Benchmark for α-Hf

Lattice thermal conductivity at 300 K
- calculated, r2SCAN meta-GGA: 18 W/(m K)
- expt.: 23 W/(m K) (thermal conductivity, total, at twice the Debye temperature)

C44
- calculated, DFT (PBEsol): 51.93 GPa
- calculated, SCAN: 49.3 GPa
- calculated, r²SCAN+rVV10: 61.4 GPa
- calculated, revPBE+D3: 56.4 GPa
- calculated, HSE06 hybrid DFT: 74.4 GPa
- calculated, r²SCAN+D3: 61.5 GPa
- calculated, vdW-DF3-opt2: 50.3 GPa
- calculated, optB88-vdW: 49.4 GPa
- calculated, AM05: 53.4 GPa
- calculated, PBE0: 79.5 GPa
- calculated, RPBE: 54.4 GPa
- calculated, r²SCAN0: 82.3 GPa
- calculated, DFT-LDA: 46.4 GPa
- calculated, DFT (PBE): 53.73 GPa
- expt.: 55.7 GPa (single crystal, 300 K)
- expt.: 57.9 GPa (hcp, single crystal, 173 K, contains 4.1 mass% Zr)